| compound | space group | system | theory | remark | result | observed |
|---|---|---|---|---|---|---|
| reaction W((CH3)3CN)(N(CH3)2)2* → W((CH3)3CN)(N(CH3)2)* + N(CH3)2* on Si-terminated tetragonal WSi2(112) | - | - | r2SCAN+rVV10//rev-vdW-DF2 | the same calculation in rev-vdW-DF2 missed its lab check; the barrier may be too low, as DFT didn't follow the whole path | activation energy (E_a) relative to the adsorbed reactant state 0.19 eV | - |
| free-standing (001) slab of polar orthorhombic (Pca21) HfO2 with 4 cation layers | - | polar axis [001], coverage of 2 H2O per 26 Å² on each face, with 1 H⁺ per 26 Å² shifted from the positive face to the negative face | one-shot HSE06 on r2SCAN+rVV10 orbitals and geometries | not checked against measurements; sensitive to the arrangement of H; the k-mesh can miss a band edge | ionization potential (IP) on the positive-polarization side 6.79 eV; VBM depth below the vacuum level of the negative polar face 6.23 eV; χ (P⁺ surface) 1.22 eV; electron affinity (negative polarization face) 0.65 eV; calculated electronic band gap (counting any surface states) 5.58 eV | - |
| a single Cu adatom on Ta(110) with Pd in a quarter of its top layer | - | - | r2SCAN+rVV10 | the added element's arrangement is assumed | adatom–Pd bond length (shortest) at the lowest-barrier diffusion transition state 2.44 Å; height above the topmost atom of the clean surface at the saddle point of the lowest-barrier hop 1.83 Å; q_Bader at the saddle point of the easiest hop -0.25 e; unsigned Hirshfeld spin moment of the adatom in the transition state for the easiest hop 0.00 Bohr magnetons | - |
| strontium orthostannate | P42/ncm, tetragonal | - | r2SCAN+rVV10 | this method missed its lab check | calculated electronic band gap 3.64 eV | Sr2SnO4 (Cmce): optical gap = 4.6 eV (roughly, at an unstated temperature, by optical absorption) |